First-principles data

Crystal  Symmetry  System  experiment  Theory  Remark  Result
hexagonal MnNiGe  P63/mmc  -1% biaxial strain in the (0001) plane  unstrained MnNiGe (NiAs type, P63/mmc): a = 4.06 Å  PBE  -  lattice constant a 4.044 Å; unit cell dimension c 5.287 Å; calculated density 8.261 g/cm3; average nearest-neighbor distance ⟨d_NN⟩ 2.438 Å; shortest Ge nearest-neighbour distance 2.335 Å; d_max from Ge to its first coordination shell 2.683 Å
AlInMgO₄  R3m, No. 160  [112̄0]–[0001] shear strain: +4.5%  -  HSE06+D4  -  computed lowest direct band-gap energy E_dir 4.219 eV
Au₂S₄W  P4̄2m, No. 111  [110] axis strained uniaxially by -3%  -  GW (G0W0 from PBEsol)  -  computed lowest direct band-gap energy E_dir 1.701 eV
BiO₂Rb  R3̄m, No. 166  -  -  revPBE+D3(BJ)  -  computed lowest direct band-gap energy E_dir 1.689 eV
ordered Ga₀.₇₅Al₀.₂₅As  Cm, No. 8  -  -  r²SCAN+D3(BJ)  doubtful: it includes the strain energy of another functional's geometry  ΔH_f -0.47 eV per atom
Nb3AlC2  P63/mmc  -  -  r²SCAN+SOC  -  atomic volume 13.4 A^3/atom
orthorhombic OsB2  Pmmn  at 4 GPa  OsB2 (Pmmn) at ambient pressure: volume 9.18 Å³/atom (diffraction)  SevenNet-0 (machine-learned potential)  -  atomic volume 9.2 A^3/atom
AlBNP  P3m1, No. 156  -3% equibiaxial strain in (0001)  -  GW (G0W0 from PBEsol)  -  computed lowest direct band-gap energy E_dir 2.285 eV
WN (tungsten mononitride)  P6₃/mmc, No. 194  +3% biaxial strain parallel to (0001), zero out-of-plane strain  -  PBE  -  D(E) averaged from about 0.2 eV below to about 0.2 eV above E_F 0.351 states/eV per atom; E_strained − E_unstrained 45.25 meV atom⁻¹; mean in-plane stress (negative in compression) 22.88 GPa
SSe₃SiSn  P3m1, No. 156  -  -  PBE+D3(BJ)  -  hole effective mass m_h* harmonically averaged over directions 0.547 m_e
HfPtSi  F4̄3m, No. 216  -  HfPtSi (Pnma): volume 15.91 Å³/atom (diffraction)  PBE  -  atomic volume 19.0 A^3/atom
SiSn  Fm-3m  -  -  PBEsol  -  ΔH_f 0.27 eV per atom